DFT results

Calculations on ScInAlN3 (C2/c) with hybrid DFT (HSE06) yield a calculated widest gap near the Fermi level of 3.126 eV and a calculated gap between filled and empty levels of 3.126 eV.

Calculations on AgAlSnTe4 (I-4) with hybrid DFT (HSE06) yield a calculated widest gap near the Fermi level of 1.355 eV and a calculated gap between filled and empty levels of 1.355 eV.

Calculations on Li2SrSe2 (P-3m1) with DFT-PBEsol yield a calculated widest gap near the Fermi level of 2.817 eV and a calculated gap between filled and empty levels of 2.817 eV.

With r²SCANh, we obtain for Rb3PtH5 (P4/mbm) a calculated widest gap near the Fermi level of 3.678 eV and a calculated gap between filled and empty levels of 3.678 eV.

Calculations on SiO2 (P1) with WC yield a calculated widest gap near the Fermi level of 5.909 eV and a calculated gap between filled and empty levels of 5.909 eV. When SiO2 (amorphous, fused silica) is measured, the band gap is 8.7 eV.

Calculations on Zr_La in Ba2LaRuO6 (P-1) (site fraction 1/4) with hybrid DFT (HSE06) (remark: not the ground state) yield a calculated widest gap near the Fermi level of 0.358 eV, a calculated gap between filled and empty levels of 0.292 eV, a net spin moment of the cell of 11 μB and a largest spin moment on one atom of 2.166 μB.

With B1WC, we obtain for neutral Vac_Te (site 1 of 4) in RbSc5Te8 (C2/m) (simulation box of 28 atoms) (remark: doubtful: the k-mesh, or the interpolation on it, may be too coarse) a calculated widest gap near the Fermi level of 0.617 eV, a net spin moment of the cell of 2 μB and a largest spin moment on one atom of 0.198 μB.

With BLYP, we obtain for neutral K_Pb in KPbP (P6_3mc) (simulation box of 24 atoms) a calculated widest gap near the Fermi level of 0.244 eV and a calculated gap between filled and empty levels of 0.000 eV.

Calculations on neutral Vac_Al (next to 2 As and 2 Sb) in In4Al4As3Sb5 (Cm) (simulation box of 32 atoms) with hybrid DFT (HSE06) yield a calculated widest gap near the Fermi level of 0.700 eV and a calculated gap between filled and empty levels of 0.000 eV.

With DFT (LDA), we obtain for In_Hg in Rb2K2HgP2 (R-3m) (site fraction 1/4) a calculated widest gap near the Fermi level of 0.434 eV and a calculated gap between filled and empty levels of 0.000 eV.

With hybrid DFT (HSE06), we obtain for a neutral N vacancy (site 2 of 2) in NaAgN2O4 (Fdd2) (32-atom cell) a calculated widest gap near the Fermi level of 2.522 eV, a calculated gap between filled and empty levels of 2.522 eV, a net spin moment of the cell of 1 μB and a largest spin moment on one atom of 0.437 μB.

With DFT-PBEsol, we obtain for BaSn2F5I (Pmma) a calculated widest gap near the Fermi level of 2.264 eV and a calculated gap between filled and empty levels of 2.264 eV.

Calculations on Fe3Al2Si3 (P-1) with hybrid DFT (HSE06) yield a calculated widest gap near the Fermi level of 1.066 eV and a calculated gap between filled and empty levels of 1.066 eV. Measurements on Fe3Al2Si3 (P-1) find a band gap of 0.18 eV (polycrystal, Arrhenius plot of resistivity).

With hybrid DFT (HSE06), we obtain for Mn_Ti in ilmenite NiTiO3 (R-3) (doped with 7.14% manganese) (remark: not the ground state) a calculated widest gap near the Fermi level of 3.633 eV, a calculated gap between filled and empty levels of 3.633 eV, a net spin moment of the cell of 31 μB and a largest spin moment on one atom of 2.789 μB.

Calculations on CsZn4As3 (P4/mmm) with r²SCAN0+SOC yield a calculated widest gap near the Fermi level of 1.398 eV and a calculated gap between filled and empty levels of 1.398 eV.

Calculations on Cd_Al in InAlTe3 (Cc) (site fraction 1/6) with hybrid DFT (HSE06) yield a calculated widest gap near the Fermi level of 0.963 eV, a calculated gap between filled and empty levels of 0.523 eV, a net spin moment of the cell of 1 μB and a largest spin moment on one atom of 0.351 μB.

Calculations on Hg2Zn3Se5 (Cm) with r²SCANh yield a calculated widest gap near the Fermi level of 0.767 eV and a calculated gap between filled and empty levels of 0.767 eV.

With HISS, we obtain for Te_I in AlSeI (C2/m) (site fraction 1/12) (remark: doubtful) a calculated widest gap near the Fermi level of 1.785 eV.

With M06-SX, we obtain for Cd_Ga (site 2 of 3) in AgInGa4Te8 (C2) (doped with 25% cadmium) a calculated widest gap near the Fermi level of 0.642 eV and a calculated gap between filled and empty levels of 0.000 eV.

With GW (G0W0 from r²SCAN), we obtain for In3Al4N7 (Imm2) a calculated widest gap near the Fermi level of 1.900 eV and a calculated gap between filled and empty levels of 1.900 eV.

With hybrid DFT (HSE06), we obtain for Y_Mg in MgAl2O4 spinel (site fraction 1/8) a calculated widest gap near the Fermi level of 6.603 eV and a calculated gap between filled and empty levels of 0.000 eV.

With hybrid DFT (HSE06), we obtain for BaLaAgS3 (C2/m) a calculated widest gap near the Fermi level of 2.084 eV and a calculated gap between filled and empty levels of 2.084 eV.

With AM05, we obtain for La_Lu in Lu2Ti2O7 (C2/m) (site fraction 1/6) a calculated widest gap near the Fermi level of 3.741 eV and a calculated gap between filled and empty levels of 3.741 eV.

With hybrid DFT (HSE06), we obtain for Ge_Ga (site 3 of 3) in Ga3AlP3As (Pmm2) (site fraction 1/12) a calculated widest gap near the Fermi level of 1.562 eV and a calculated gap between filled and empty levels of 0.000 eV.